| Compound | Symmetry | System | Functional | Volume [Å³/atom] | measured |
|---|---|---|---|---|---|
| SrPb4Te5 | R-3m, No. 166 | -1.6% isotropic strain within the (0001) plane | DFT-PBEsol | 33.6 | - |
| Mo3W2Nb3 | Immm, No. 71 | -2% isotropic strain within the (001) plane | DFT-r2SCAN | 16.1 | - |
| tetragonal YC2 | I4/mmm | - | DFT-r2SCAN | 13.9 | volume 13.95 Å³/atom (diffraction) |
| Mo2TaTiO6 | R3, No. 146 | - | DFT-PBEsol | 10.7 | - |